Calculated properties

[DFT (PBEsol)] HfO8Sn3 (Pm, #6): average Sn-site bond length (5 nearest neighbors) = 2.061 Å
[BEEF-vdW] SrCaSb (I4/mmm), at 6 GPa: lowest Γ-point phonon frequency excluding acoustic modes (imaginary reported as negative) = 66.15 cm^-1
[DFT (r2SCAN)] A15 GeMo3: VRH Poisson's ratio = 0.284, longitudinal sound speed in the polycrystalline material = 6.527 km/s, shear sound speed (polycrystalline) = 3.585 km/s, Debye temperature (elastic) = 481.9 K [experiment: Debye temperature = 510 K (polycrystal, calorimetric, low-temperature specific heat)]
[DFT (LDA)] BiNbOs (F-43m, #216): V/N = 20.3 Å3/atom
[DFT (PBEsol)] CoAuCu (P3m1), +2% biaxial strain in the (11-20) plane: density of states within about 0.2 eV of the Fermi energy = 0.970 states/eV per atom, ⟨v_F⟩ = 3.364 10⁵ m/s, spin polarisation near the Fermi level = -68.06 %, largest local magnetic moment (spin contribution) = 1.756 Bohr magnetons, elastic strain energy = 8.406 meV/atom, average of the two in-plane principal stresses (tension taken as positive) = 4.864 GPa
[r2SCAN+D4] ClHK2O (P2_1/m, #11) (remark: without LO-TO splitting): highest-frequency Γ mode without LO–TO splitting = 3772 cm^-1
[DFT (LDA)] AgTi2 (I4/mmm, #139), -1.5% axial strain along [001] at fixed cross-section: density of states within about 0.2 eV of the Fermi energy = 0.683 states/eV per atom, ⟨v_F⟩ = 3.302 10⁵ m/s
[DFT (r2SCAN)] OTeZr (P4/nmm, #129): lowest Γ-point phonon frequency excluding acoustic modes (imaginary reported as negative) = 69.75 cm^-1, average lattice thermal conductivity at 300 K = 9.353 W/m-K, κ_ph(300 K) perpendicular to the c axis = 13.36 W/m-K, Tr(κ_L)/3 at 300 K with zero isotopic mass variance = 9.527 W/m-K
[DFT (PBEsol)] AgAu (P4/nmm, #129), at the lattice parameters of AgIn: ρλ along the c-axis = 11.76 10⁻¹⁶ Ω m²
[DFT (PBEsol)] Br5InRb2 (P4/mmm, #123): mean high-frequency relative permittivity = 3.115, long-wavelength index of refraction (isotropic average) = 1.765
[DFT (r2SCAN)] SrLiSF (P4/nmm): ΔE_f = -2.79 eV/atom
[DFT (PBEsol)] Cs2TlCl3 (Immm): conduction-band effective mass = 0.67 m_e